| formula | symmetry | case | method | remark | result | experiment |
|---|---|---|---|---|---|---|
| Ba₂NbTiO₆ | P4/mmm | +6.75% shear strain between [100] and [001] | DFT (r2SCAN) | - | electronic density of states near the Fermi level (within about 0.2 eV) 0.232 states/eV per atom; energy relative to the unstrained structure 20.40 meV/atom; σ_shear 7.319 GPa | - |
| L10 FePt | P4/mmm | +1% biaxial strain in the (001) plane | DFT (LDA) | - | electronic density of states near the Fermi level (within about 0.2 eV) 0.761 states/eV per atom; mean Fermi velocity ⟨vF⟩ 4.400 10⁵ m/s; degree of spin polarisation around EF -18.06 %; largest local magnetic moment (spin contribution) 2.694 μB; energy relative to the unstrained structure 2.909 meV/atom; avg. in-plane stress (+ = tension) 3.620 GPa | FePt (P4/mmm): ordered moment = 2.8 μB (for Fe, by neutron diffraction, on a bulk sample) |
| Zr₄PtSi₃ | Pm | - | DFT-PBE | - | electronic density of states near the Fermi level (within about 0.2 eV) 0.685 states/eV per atom | - |
| Sr2ZrRuO6 | I4/m | on the lattice of Sr2HfZrO6 | DFT-PBEsol | - | electronic density of states near the Fermi level (within about 0.2 eV) 0.274 states/eV per atom; degree of spin polarisation around EF -95.34 %; largest local magnetic moment (spin contribution) 1.398 μB | - |
| NbReS₂Se₂ | P6̄m2 | -2% uniaxial strain along [1-100] | DFT (LDA) | - | electronic density of states near the Fermi level (within about 0.2 eV) 0.725 states/eV per atom | - |
| NbRhCoAg | Pmmm | +2% biaxial strain in the (001) plane | DFT (r2SCAN) | - | electronic density of states near the Fermi level (within about 0.2 eV) 0.265 states/eV per atom; mean Fermi velocity ⟨vF⟩ 3.847 10⁵ m/s; energy relative to the unstrained structure 10.93 meV/atom; avg. in-plane stress (+ = tension) 6.024 GPa | - |
| AlCu₃ | Pmm2 | - | vdW-DF | - | electronic density of states near the Fermi level (within about 0.2 eV) 0.272 states/eV per atom | - |
| HfTaCN | P3m1 | - | PW91 | - | electronic density of states near the Fermi level (within about 0.2 eV) 0.199 states/eV per atom; mean Fermi velocity ⟨vF⟩ 4.841 10⁵ m/s | - |
| TiNbSi₂ | Cmmm | +2.4% biaxial strain in the (001) plane | DFT-PBEsol | - | electronic density of states near the Fermi level (within about 0.2 eV) 0.518 states/eV per atom; energy relative to the unstrained structure 9.761 meV/atom; avg. in-plane stress (+ = tension) 4.543 GPa | - |
| CoPdSi₂ | P2₁ | -1.6% biaxial strain in the (001) plane | DFT-PBE | - | electronic density of states near the Fermi level (within about 0.2 eV) 0.432 states/eV per atom; energy relative to the unstrained structure 3.850 meV/atom; avg. in-plane stress (+ = tension) -2.949 GPa | - |
| NiAs-type MoN | - | -1.5% uniaxial strain along [1-100] | DFT-PBEsol | - | electronic density of states near the Fermi level (within about 0.2 eV) 0.484 states/eV per atom; mean Fermi velocity ⟨vF⟩ 6.776 10⁵ m/s | - |
| YMnAl | P4/nmm | on the lattice of YMnSi | DFT (LDA) | - | electronic density of states near the Fermi level (within about 0.2 eV) 0.985 states/eV per atom; degree of spin polarisation around EF -38.58 %; largest local magnetic moment (spin contribution) 2.584 μB | - |
| Nb₄CN₃ | Imm2 | +3.6% uniaxial strain along [010] | optB88-vdW | - | electronic density of states near the Fermi level (within about 0.2 eV) 0.406 states/eV per atom | - |
| HfTa₂NbC₄ | Cm | -2.25% biaxial strain in the (001) plane, other dimensions held | DFT (LDA) | - | electronic density of states near the Fermi level (within about 0.2 eV) 0.301 states/eV per atom; energy relative to the unstrained structure 30.83 meV/atom; avg. in-plane stress (+ = tension) -21.18 GPa | - |
| ordered Sn₀.₃₇₅Si₀.₆₂₅ | P3m1 | on the lattice of Ge3Si5 | DFT-PBEsol | - | electronic density of states near the Fermi level (within about 0.2 eV) 0.117 states/eV per atom | - |
| In₃Sb | Pmm2 | -3.6% biaxial strain in the (100) plane | DFT-PBE | doubtful | electronic density of states near the Fermi level (within about 0.2 eV) 0.516 states/eV per atom; mean Fermi velocity ⟨vF⟩ 7.506 10⁵ m/s; energy relative to the unstrained structure 18.19 meV/atom | - |
| RhCoPt₂ | C2/m | +1% uniaxial strain along [001] | DFT-PBEsol | - | electronic density of states near the Fermi level (within about 0.2 eV) 1.421 states/eV per atom; mean Fermi velocity ⟨vF⟩ 2.971 10⁵ m/s; degree of spin polarisation around EF -14.68 %; largest local magnetic moment (spin contribution) 1.986 μB; energy relative to the unstrained structure 1.407 meV/atom; σ_uniaxial (tensile > 0) 3.144 GPa | - |
| fcc Ni | - | started as fcc | RPBE | - | electronic density of states near the Fermi level (within about 0.2 eV) 1.651 states/eV per atom; mean Fermi velocity ⟨vF⟩ 2.874 10⁵ m/s; degree of spin polarisation around EF -79.24 %; largest local magnetic moment (spin contribution) 0.714 μB | ordered moment = 0.6 μB (for Ni, reduced to saturation at 0 K) |
| Ga₂NP | R3m | at 9 GPa | BLYP | - | electronic density of states near the Fermi level (within about 0.2 eV) 0.070 states/eV per atom | - |
| In₅N₂As₃ | R3m | +1.6% uniaxial strain along [0001] | r²SCAN+D3(BJ)-ATM | - | electronic density of states near the Fermi level (within about 0.2 eV) 0.133 states/eV per atom | - |
| Li2AuAgSn2 | P-6m2 | -1% biaxial strain in the (0001) plane | DFT-PBE | - | electronic density of states near the Fermi level (within about 0.2 eV) 0.254 states/eV per atom | - |
| TaSbSe₅ | I4mm | - | DFT (r2SCAN) | - | electronic density of states near the Fermi level (within about 0.2 eV) 0.447 states/eV per atom | - |
| rock-salt InAs | - | - | MS2 | - | electronic density of states near the Fermi level (within about 0.2 eV) 0.545 states/eV per atom; mean Fermi velocity ⟨vF⟩ 8.341 10⁵ m/s | - |
| Ru3Pt | Imm2 | +0.75% biaxial strain in the (001) plane | DFT-PBEsol | - | electronic density of states near the Fermi level (within about 0.2 eV) 1.086 states/eV per atom; mean Fermi velocity ⟨vF⟩ 3.907 10⁵ m/s; energy relative to the unstrained structure 3.074 meV/atom; avg. in-plane stress (+ = tension) 4.753 GPa | - |